Simulation summary

LDA predicts that chalcopyrite CdSiAs2 (space group I-42d) (remark: of the electrons alone, at long wavelengths) has a refractive index n of 3.71 and a birefringence Δn of 0.0239. r2SCAN0 gives PbO (space group P4/nmm) (remark: of the electrons alone, at long wavelengths) a refractive index n of 2.21 and a birefringence Δn of 0.0646. Experimentally, it has a refractive index of 2.665 (litharge) and a size of the birefringence of 0.13 (litharge, at 671 nm, ordinary minus extraordinary index, Li light). r2SCAN+D3 gives rock-salt AgCl (space group Fm-3m) a bulk modulus K of 54 GPa. As measured, it has a bulk modulus of 44.03 GPa. vdW-DF-cx predicts that orthorhombic barium chromate (space group Pnma) has an elastic modulus C33 of 104 GPa, an elastic modulus C44 of 1.2 GPa and an elastic modulus C66 of 17.9 GPa. r2SCAN+D4 gives ferroelectric LiNbO3 (space group R3c) a total (electronic + ionic) dielectric constant of 34.5. In the lab, LiNbO3 (R3c) shows a static permittivity of 28 (single crystal, along polar axis). HSE06 with spin-orbit coupling predicts that Th3P4-type La3Te4 (using the HSE06-relaxed structure) has a theoretical bandgap energy of 0.00 eV. r2SCAN+rVV10, corrected for spin-orbit coupling predicts that pyrochlore silver antimonate has a heat of formation of -1.19 eV/atom. MS2 predicts that Cr3Si-type V3Ge has a lattice parameter a of 4.719 Å. Experimentally, it has a = 4.768 Å (diffraction). PBEsol predicts that monoclinic antimony telluroiodide (space group C2/m) has a heat of formation of -0.22 eV/atom. In experiments on it, the formation enthalpy is -55.9 kJ/mol (at 298 K, by electromotive force measurements). revTPSS gives PrPt2 (space group Fd-3m) a lattice parameter a of 7.728 Å. As measured, it has a = 7.711 Å (MgCu2 type). r2SCANh predicts that B2 YMg (space group Pm-3m) has an elastic modulus C33 of 61.4 GPa, an elastic modulus C44 of 45.6 GPa and an elastic modulus C66 of 45.6 GPa. In the lab, it shows a C44 of 39 GPa. HSE06 predicts that orthorhombic lanthanum gallate (space group Pnma) has a heat of formation of -2.80 eV/atom. LAK predicts that monoclinic disodium octaborate (space group P2_1/c) has a lattice parameter a of 8.322 Å, a b of 17.712 Å, a unit cell dimension c of 6.479 Å and a lattice angle β of 98.06 degrees. PBE predicts that spinel cobalt chromite (space group Fd-3m) has a spin moment per Co atom of 2.24 μ_B and a spin moment per Cr atom of 2.32 μ_B. revPBE predicts that half-Heusler HfCoSb (space group F-43m) has a heat of formation of -0.66 eV/atom. OFR2 gives bixbyite-type thulium(III) sulfide a lattice parameter a of 12.393 Å. Measurements on it find a = 12.489 Å (diffraction). PBE gives CdCl2-type NiCl2 (space group R-3m) a theoretical bandgap energy of 1.17 eV. As measured, it has a band gap of 4.7 eV. LDA gives orthorhombic gadolinium monosilicide (space group Pnma) a heat of formation of -0.86 eV/atom. revPBE+D3 gives cubic BaZrO3 (space group Pm-3m) a shear modulus (isotropic average) of 95.0 GPa, a tensile modulus (isotropic) of 236 GPa, a Poisson's ratio of a randomly oriented polycrystal of 0.241, an elastic modulus C11 of 302 GPa, an elastic modulus C12 of 76.6 GPa and an elastic modulus C13 of 76.6 GPa. Measurements on it find a shear modulus of 103 GPa, a Young's modulus of 240.5 GPa (polycrystal, 96% dense, 298 K) and a Poisson's ratio of 0.237 (polycrystal, 96% dense, 298 K). PET-OMat (a learned potential that was trained on PBE), at its own relaxed structure and not DFT's gives hexagonal Mn5Si3 a heat of formation of -0.35 eV/atom. Experiment gives Mn5Si3 (P63/mcm) a formation enthalpy of -48 kcal/mol (D88, 298 K). DD-r2SCANH with spin-orbit coupling gives monoclinic Cl1 Nb1 O8 Pb2 Se2 (space group P2_1) (with r2SCAN cell and atomic positions) a theoretical bandgap energy of 4.47 eV. Measurements on Cl1 Nb1 O8 Pb2 Se2 (monoclinic) find a band gap of 3.67 eV. r2SCAN, corrected for spin-orbit coupling predicts that PtTe (space group R-3m) has a heat of formation of -0.35 eV/atom. r2SCAN+rVV10 predicts that tetragonal yttrium nickel borocarbide (space group I4/mmm) has a bulk modulus K of 198 GPa. Experiment gives it a bulk modulus of 201.6 GPa (single crystal, 77 K, from ultrasonic single-crystal elastic constants). PBE0 predicts that monoclinic zinc diarsenide (with r2SCAN cell and atomic positions) has a theoretical direct band gap of 1.52 eV. Experimentally, it has a band gap of 0.92 eV.